Calculated properties

- trigonal TiSnSe4 (P-3m1, trigonal), neutral antisite Sn on the Ti sublattice, cell size N_atoms = 24: DFT-LDA density of states within about 0.4 eV of the Fermi level 0.270 states/eV per atom
- rhombohedral Pb4SnSe5 (R-3m, rhombohedral): PET-OMAD-S (machine-learned potential) volume 28.0 Å³/atom
- monoclinic Sn2SiGe3 (Cm, monoclinic), (010) surface, 4.2 Å layer with hydrogen surface passivation: DFT (PBEsol) electron affinity 3.17 eV
- trigonal ScIn2Al3N6 (P3m1, trigonal): DFT (PBE) mean electron effective mass 0.24 m_e
- CuPt-ordered InP0.5As0.5: DFT (PBEsol) theoretical band gap 0.00 eV
- rhombohedral boron subphosphide (R-3m, rhombohedral), Pb at the P position, 1 out of 4: DFT (r2SCAN) lattice constant a 6.101 Å, lattice constant c 12.02 Å, mean distance from the doped site to its 3 nearest neighbours 2.143 Å, change in volume per atom 5.905 %
- monoclinic ordered GeS0.5Se0.5 (P21/m, monoclinic): rev-vdW-DF2 hole mass (harmonic mean over directions) 0.473 m_e
- tetragonal ordered Sc0.75In0.25N (P4/mmm, tetragonal), (110) surface, 11.4 Å thick film: DFT-LDA (remark: doubtful: it includes the strain energy of another functional's geometry) surface energy 1.43 J/m2
- zinc-blende mercury selenide (F-43m, cubic): SevenNet-l3i5 (machine-learned potential) volume 30.9 Å³/atom; vs measured: volume = 28.15 Å³/atom (diffraction)
- trigonal lead bromide (P-3m1, trigonal), free-standing 2D crystal, 3 ML: DFT (r2SCAN) theoretical band gap 2.95 eV; vs measured: bulk PbBr2 (Pnma): optical gap = 3.93 eV (8 K, two-photon excitation spectroscopy)
- SnZnTe2 (R3m): rev-vdW-DF2 volume 33.1 Å³/atom
- Hf4TiSnSi2O16 (P-4m2): DFT-LDA static dielectric constant 21.2
- Ti3Co3Si2Ge (P-6): DFT-LDA volume 12.5 Å³/atom
- wurtzite GaN (P63mc), neutral Ga interstitial, 36-atom cell: PBE+D3(BJ) theoretical widest gap near the Fermi level 0.929 eV, theoretical gap between filled and empty levels 0.000 eV; vs measured: undoped GaN (hexagonal, P63mc): band gap = 3.36 eV (300 K)
- orthorhombic CsRb6Na5O12 (Pmm2, orthorhombic): DFT (r2SCAN) hole mass (harmonic mean over directions) 4.445 m_e
- cubic germanium nitride (I-43d, cubic): PBE+D3 theoretical widest gap near the Fermi level 1.843 eV, theoretical gap between filled and empty levels 1.843 eV
- tetragonal RbTlO (P4/nmm, tetragonal), (100) surface, 7.6 Å thick film: HSE06@PBE electron affinity 2.79 eV
- orthorhombic PtNiGeSi (Pmm2, orthorhombic): DFT (PBEsol) (remark: without LO-TO splitting) highest zone-center phonon frequency 390 cm-1
- cesium silver bismuth bromide double perovskite: HSE06@PBE theoretical widest gap near the Fermi level 2.048 eV, theoretical gap between filled and empty levels 2.048 eV; vs measured: band gap = 2.22 eV (cubic double perovskite, powder, UV-Vis absorption)
- RuIrCo (P3m1), neutral Ru-on-Co antisite, 27-atom cell: DFT-LDA mean outward shift of the defect site's first shell of neighbours 0.010 Å, largest shift of a host atom 0.040 Å
- trigonal ordered Sn0.2Si0.8C (P3m1, trigonal), neutral Li interstitial, cell size N_atoms = 30: DFT (PBE) largest shift of a host atom 0.080 Å
- zinc-blende aluminum arsenide, (110) surface, 10.1 Å thick film: DFT (r2SCAN) ionization energy 5.62 eV; vs measured: AlAs (F-43m): ionisation energy = 6 eV
- rock-salt LaSe (Fm-3m), (001) surface, 12.2 Å film: BLYP work function 1.97 eV
- chalcopyrite copper indium sulfide, (110) surface, 3.9 Å thick film: PET-OMat-S (machine-learned potential) surface energy 0.33 J/m2